Calculated properties

| Crystal | Space group | System | Functional | Remark | Result | measured |
|---|---|---|---|---|---|---|
| tantalum ruthenium phosphide TaRuP | #216 | - | HSE | - | theoretical band-gap energy 1.27 eV | - |
| scandium niobium oxide ScNbO₄ | #30 | - | PET-OMAD-S (machine-learned potential) | - | G_H 64.08 GPa; Hill-averaged Young's modulus 169.1 GPa; ν (Hill average) 0.319; isotropic aggregate V_P 7.067 km s⁻¹; transverse elastic wave velocity in the polycrystal 3.640 km s⁻¹; θ_D from elastic constants 536.9 K | - |
| Co-Pt compound CoPt₅ | #123 | - | LDA | - | total magnetic moment per atom 0.45 μ_B/atom | - |
| cobalt zirconium tantalum silicide Co₄ZrTaSi₄ | #65 | - | HSE | - | isotropic aggregate V_P 7.073 km s⁻¹; transverse elastic wave velocity in the polycrystal 4.103 km s⁻¹; θ_D from elastic constants 581.2 K | - |
| TaVIr2O8 | Immm | +1% biaxial strain in the (001) plane, other dimensions held | HSE | - | density of states within about 0.4 eV of the Fermi energy 0.119 states/eV per atom; max. atomic spin moment m_s 1.117 μ_B; strain energy per atom 5.073 meV per atom; mean in-plane stress σ_∥ (positive = tensile) 7.367 GPa | - |
| 4H-ZnS | - | +0.5% [0001] uniaxial strain | Stillinger-Weber (force field) | - | cell volume per atom 19.8 Å³ per atom | unstrained ZnS (4-layer polytype, P63mc): volume 19.81 Å³/atom (diffraction) |
| HP-Bi₂O₃ | - | - | r²SCAN | - | theoretical minimum direct band gap 2.108 eV | Bi2O3 (β, tetragonal, P-421c): band gap 2.58 eV |
| Ca-Zn-Al compound Ca₂ZnAl₆ | #12 | - | HSE | - | cell volume per atom 20.3 Å³ per atom | - |
| lanthanum tin germanide LaSn₂Ge₂ | #164 | - | GGA-PBEsol | - | intrinsic resistivity at 300 K 52.8 μΩ·cm | - |
| cesium cobalt oxide CsCoO₂ | #129 | - | HSE | not the ground state; doubtful: two programs disagree under PBEsol; without LO-TO splitting | highest phonon wavenumber at q = 0 (without LO–TO splitting) 799 cm-1 | - |
| Au-Zn compound AuZn₂ | #12 | - | HSE12s | - | density of states within about 0.4 eV of the Fermi energy 0.216 states/eV per atom | - |
| Mg-La-Pd compound Mg₂La₂Pd | #139 | +3% biaxial strain parallel to (001) | GGA-PBEsol | - | lowest q = 0 optical phonon frequency ν_opt (minus sign if imaginary) 48.40 cm-1 | - |
| aluminum telluride AlTe | #166 | initially R3̄m | rev-vdW-DF2 | doubtful: two programs disagree under rev-vdW-DF2 | κ_L along the c axis at 300 K 1.512 W/mK | - |
| LiAgTa2O6 | R3 | - | HSE | - | theoretical band-gap energy 3.86 eV | - |
| Cu4Zn2Sn2SeS7 | Pm | - | r²SCAN | - | electron effective mass m* 0.11 m_e | - |
| GeSi7 | I-42m | +3% biaxial strain in the (001) plane | Tersoff (force field) | - | cell volume per atom 20.9 Å³ per atom | - |
| CuGe2Sb2As | Cm | - | optB88-vdW | - | density of states within about 0.4 eV of the Fermi energy 0.148 states/eV per atom | - |
| 1T-NbSe₂ | - | -0.75% [11̄00] uniaxial strain | r²SCAN+D3(BJ) | - | density of states within about 0.2 eV of the Fermi energy 0.587 states/eV per atom; mean Fermi speed 4.633 10⁵ m/s; strain energy per atom 0.565 meV per atom; σ_uniaxial (tensile > 0) -0.883 GPa | - |
| AlB2N2P | I-4m2 | - | vdW-DF2 | without LO-TO splitting | highest phonon wavenumber at q = 0 (without LO–TO splitting) 905 cm-1 | - |
| mercury zinc selenide HgZn₅Se₆ | #21 | - | PBEsol+D3 | doubtful: it includes the strain energy of another functional's geometry | ΔH_f -0.49 eV per atom | - |
| CIN | R3m | at 2 GPa | LDA | - | cell volume per atom 20.0 Å³ per atom | - |
| NbWSSe₃ | #156 | - | r²SCAN+D3(BJ) | - | unit-cell parameter a 3.347 angstrom; cell length c 12.75 angstrom; ρ 7.326 g/cm3; average nearest-neighbor distance ⟨d_NN⟩ 2.519 angstrom; shortest Nb nearest-neighbour distance 2.458 angstrom; distance from niobium to the furthest atom in its first coordination sphere 2.588 angstrom | - |
| PbSi₅C₆ | #25 | - | r²SCAN | - | ΔH_f 0.02 eV per atom | - |
| ordered InAs₀.₂Sb₀.₈ | #82 | - | SevenNet-0 (machine-learned potential) | without LO-TO splitting | highest phonon wavenumber at q = 0 (without LO–TO splitting) 181 cm-1 | - |
| Ru-Rh-Al compound RuRh₄Al₅ | #123 | - | r²SCAN | - | density of states within about 0.2 eV of the Fermi energy 0.226 states/eV per atom | - |
| cadmoselite (CdSe) | - | -0.5% biaxial strain parallel to (101̄0) | PET-OMat-S (machine-learned potential) | - | isotropic average of the lattice thermal conductivity tensor at 300 K 8.431 W/mK; κ_L perpendicular to c at 300 K 8.312 W/mK; κ_L along the c axis at 300 K 8.670 W/mK; isotopically pure lattice thermal conductivity κ_pure at 300 K, averaged over x, y and z 8.620 W/mK | unstrained CdSe (hexagonal, P63mc): thermal conductivity 6.9 W/(m K) (single crystal, along c); unstrained CdSe (hexagonal, point group 6mm, P63mc): thermal conductivity 6.2 W/(m K) (single crystal, in the basal plane, 293 K); unstrained CdSe (wurtzite, P63mc): thermal conductivity 6.2 W/(m K) (single crystal) |
| rutile TaO₂ | #136 | - | r²SCAN | - | lowest q = 0 optical phonon frequency ν_opt (minus sign if imaginary) 92.52 cm-1 | - |
| rhombohedral BiAlO₃ | #161 | - | HSE | - | theoretical band-gap energy 4.23 eV | - |
| Ag-Au-Zn compound Ag₂Au₃Zn | #123 | - | HSE | - | cell volume per atom 17.0 Å³ per atom | - |
| AlB₄Sb₅ | #160 | - | PET-OMat-S (machine-learned potential) | - | C44 44.17 GPa; ν (Hill average) 0.235; Vickers hardness (empirical model) 7.752 GPa; isotropic aggregate V_P 5.166 km s⁻¹; transverse elastic wave velocity in the polycrystal 3.041 km s⁻¹; θ_D from elastic constants 367.8 K | - |
| indium arsenide InAs | #36 | - | HSE | - | cell volume per atom 28.5 Å³ per atom | InAs (F-43m): volume 27.79 Å³/atom (diffraction) |
| indium gallium zinc oxide InGaZnO₄ | #160 | +1% biaxial strain parallel to (0001) | optPBE-vdW | - | cell volume per atom 12.4 Å³ per atom | - |